{"compound": "C4SiGe5", "space_group": "Cm, no. 8", "method": "GFN1-xTB (tight binding)", "θ_D^el [K]": 470.5}
{"compound": "Hf2TaNbGe2", "space_group": "Immm", "method": "HSE06", "θ_D^el [K]": 322.7}
{"compound": "SnPd2Ti", "space_group": "I4/mmm, no. 139", "observed": "Debye temperature = 237 K (polycrystal, calorimetric, low-temperature specific heat)", "method": "r²SCAN", "θ_D^el [K]": 226.3}
{"compound": "NiAgCu2", "space_group": "I-4m2", "method": "PBEsol", "θ_D^el [K]": 326.9}
{"compound": "CuLaO3", "space_group": "Ama2, no. 40", "method": "revPBE0", "θ_D^el [K]": 427.1}
{"compound": "Rh2RuTa", "space_group": "P4/mmm, no. 123", "method": "PBEsol", "θ_D^el [K]": 464.8}
{"compound": "H4SnNI3", "space_group": "R3, no. 146", "method": "GAM", "θ_D^el [K]": 94.08}
{"compound": "AlAu2Ag2", "space_group": "C2/m, no. 12", "method": "PET-OMAD-S (machine-learned potential)", "θ_D^el [K]": 192.1}
{"compound": "CdBeSeTe", "space_group": "I212121, no. 24", "method": "PBEsol", "θ_D^el [K]": 246.6}
{"compound": "Au4Ca3SrSb4", "space_group": "Fmm2, no. 42", "method": "PET-OMAD-S (machine-learned potential)", "θ_D^el [K]": 203.4}
{"compound": "Zn4Be4S5Se3", "space_group": "R3m, no. 160", "method": "PBEsol", "θ_D^el [K]": 407.5}
{"compound": "Na2YAgI2Br4", "space_group": "P1", "method": "MACE-MPA-0 (machine-learned potential)", "θ_D^el [K]": 112.5}